Computed values

Crystal, Space group, Case, observed, Method, Remark, Mean atomic volume [A^3/atom]
MoCo5Pt6, Immm, at 6 GPa, -, SevenNet-l3i5 (machine-learned potential), -, 13.5
Cd3Sn2Se2Te3, C2/m, -, -, r2SCAN meta-GGA, -, 27.9
RbVN2, Fd-3m, -, -, HSE03, -, 17.3
C4H11NO2Te, Pmn21, -, -, PET-OMAD-S+D3(BJ) (machine-learned potential), doubtful: it relaxed to a cell whose proportions differ from the given one's by over 8%, 9.3
Mg2SnSiN4, I-4, -, -, HSE06 hybrid DFT, -, 12.1
CdMg3Te4, Pmm2, -, -, DFT-LDA, -, 32.3
Co3Cu2Pd2Ni, P-4m2, -, -, EAM (force field), -, 12.3
TiWO4, C2/m, -, -, r2SCAN meta-GGA, -, 12.3
4Hb-TaSe2, -, -0.8% uniaxial strain along [11-20], unstrained TaSe2 (P63/mmc): volume 21.67 Å³/atom (diffraction), r²SCAN+D3(BJ), -, 21.8
C4H5F3O3, P-1, at 3 GPa, "C4H5F3O3 (P-1) at ambient pressure: volume 9.98 Å³/atom (100 K, diffraction)", PET-OMat-S+D3(BJ) (machine-learned potential), -, 8.5
Ca2Au4GaGe3, P-4m2, at 2 GPa, -, PET-OMat-S (machine-learned potential), -, 20.6
C4H16B5NO11, P1, -1.5% biaxial strain in the (001) plane, "unstrained C4H16B5NO11 (P1): volume 9.50 Å³/atom (120 K, diffraction)", r²SCAN+rVV10, -, 8.9